Calculated properties

r2SCAN run on CuAlSeS (Cc) finished: average linear thermal expansivity at T = 300 K = 8.7 ×10⁻⁶ K⁻¹, average linear thermal expansion coefficient between 300 and 1000 K = 9.5 ×10⁻⁶ K⁻¹, direction-averaged linear thermal expansivity at 300 K from a full quasi-harmonic calculation = 9.0 ×10⁻⁶ K⁻¹, mode-averaged Grüneisen parameter ⟨γ⟩ at T = 300 K = 1.09, (∂P/∂T)_V at 300 K = 2.0 MPa/K, zero-point volume expansion = 0.55 % of volume
r2SCAN run on AIS (AgInS2) (R-3m) finished: average linear thermal expansivity at T = 300 K = 21.0 ×10⁻⁶ K⁻¹, mode-averaged Grüneisen parameter ⟨γ⟩ at T = 300 K = 2.38, (∂P/∂T)_V at 300 K = 4.7 MPa/K, zero-point volume expansion = 0.56 % of volume, mean atomic volume V_at (T = 300 K) = 20.35 Å³/atom, crystal density (300 K) = 5.85 g/cm3; vs measured: volume 19.76 Å³/atom (diffraction); AgInS2 (chalcopyrite, I-42d): density 5 g/cm³ (low-temperature form)
r2SCAN run on ZnGeN2 (I-42d) finished: average linear thermal expansivity at T = 300 K = 4.4 ×10⁻⁶ K⁻¹, average linear thermal expansion coefficient between 300 and 1000 K = 6.0 ×10⁻⁶ K⁻¹, direction-averaged linear thermal expansivity at 300 K from a full quasi-harmonic calculation = 4.5 ×10⁻⁶ K⁻¹, mode-averaged Grüneisen parameter ⟨γ⟩ at T = 300 K = 0.94, (∂P/∂T)_V at 300 K = 2.4 MPa/K, zero-point volume expansion = 0.71 % of volume
r2SCAN run on fluorite-type purple gold finished: average linear thermal expansivity at T = 300 K = 10.2 ×10⁻⁶ K⁻¹, average linear thermal expansion coefficient between 300 and 1000 K = 11.0 ×10⁻⁶ K⁻¹, direction-averaged linear thermal expansivity at 300 K from a full quasi-harmonic calculation = 10.8 ×10⁻⁶ K⁻¹, mode-averaged Grüneisen parameter ⟨γ⟩ at T = 300 K = 1.69, (∂P/∂T)_V at 300 K = 3.6 MPa/K, zero-point volume expansion = 0.53 % of volume
r2SCAN run on TiW3 intermetallic (Fm-3m) finished: average linear thermal expansivity at T = 300 K = 5.3 ×10⁻⁶ K⁻¹, average linear thermal expansion coefficient between 300 and 1000 K = 5.7 ×10⁻⁶ K⁻¹, direction-averaged linear thermal expansivity at 300 K from a full quasi-harmonic calculation = 5.4 ×10⁻⁶ K⁻¹, electronic contribution to the CTE = 0.1 ×10⁻⁶ K⁻¹, mode-averaged Grüneisen parameter ⟨γ⟩ at T = 300 K = 1.64, (∂P/∂T)_V at 300 K = 4.1 MPa/K
r2SCAN run on Lu6IrO12 (lutetium iridium oxide) (R-3) finished: average linear thermal expansivity at T = 300 K = 7.8 ×10⁻⁶ K⁻¹, average linear thermal expansion coefficient between 300 and 1000 K = 8.9 ×10⁻⁶ K⁻¹, direction-averaged linear thermal expansivity at 300 K from a full quasi-harmonic calculation = 8.1 ×10⁻⁶ K⁻¹, mode-averaged Grüneisen parameter ⟨γ⟩ at T = 300 K = 1.46, (∂P/∂T)_V at 300 K = 3.8 MPa/K, zero-point volume expansion = 0.61 % of volume
r2SCAN run on CuAlTeSe (Cc) finished: average linear thermal expansivity at T = 300 K = 9.8 ×10⁻⁶ K⁻¹, average linear thermal expansion coefficient between 300 and 1000 K = 10.4 ×10⁻⁶ K⁻¹, direction-averaged linear thermal expansivity at 300 K from a full quasi-harmonic calculation = 10.4 ×10⁻⁶ K⁻¹, mode-averaged Grüneisen parameter ⟨γ⟩ at T = 300 K = 1.15, (∂P/∂T)_V at 300 K = 1.8 MPa/K, zero-point volume expansion = 0.47 % of volume